Simulation summary

Compound; Symmetry; Case; Functional; Calculated band-gap energy [eV]; measured
C22F14; P21/c; -2% biaxial strain in the (010) plane; HSE12; 1.38; C22F14 (P21/c): optical gap 1.78 eV (film, spectroscopic ellipsometry)
AuCl3; P2_1/c, #14; biaxially strained by -1% in the (001) plane; evGW@r2SCAN; 4.40; -
Co4AgIr; P4/mmm; -; WC; 0.00; -
SrSnO3; Imma, #74; +2.4% uniaxial strain parallel to [010]; DD-PBE0; 3.81; unstrained SrSnO3 (Pnma): band gap 4.16 eV
Sc3CoGa3Ge2; P-62m, #189; +0.75% uniaxial strain parallel to [1-100]; DFT-r2SCAN; 0.00; -
InSeBr; P6_3mc, #186; -; HSE06+D3; 2.66; -
GeOTe; P2_1/m, #11; -; DFT-HSE06; 0.00; -
Zr3TiO8; P-43m; at 2.5 GPa; DFT-HSE06; 5.24; -
C10H18Br2N4S2Sn; P-1, #2; P = 2 GPa; HSE06+D3(BJ); 4.52; -
TiRuPtZn; F-43m, #216; -; HSEsol; 0.00; -
FeCo3Ni; Pmm2; on the lattice of IrCo3Ni; DFT-HSE06; 0.00; -
ordered InP0.4As0.6; I-4m2, #119; under biaxial strain of +1.6% in the (110) plane, other dimensions fixed; DFT-HSE06; 0.53; InP0.4As0.6 (alloy, F-43m): band gap 0.79 eV (film, 77 K, photoluminescence)
K2Au2TiSe4; C222, #21; cell parameters taken from K2Ag2TiSe4; B3PW91; 1.91; -
Ag2GeS2Te; Imm2, #44; -; DFT-HSE06; 1.05; -
cyclododecasulfur (S); -; under biaxial strain of +2.4% in the (010) plane, other dimensions fixed; HSE12; 3.62; unstrained S (Fddd): band gap 2.6 eV (300 K)
CN; Pnnm; -; DFT-HSE06; 5.37; -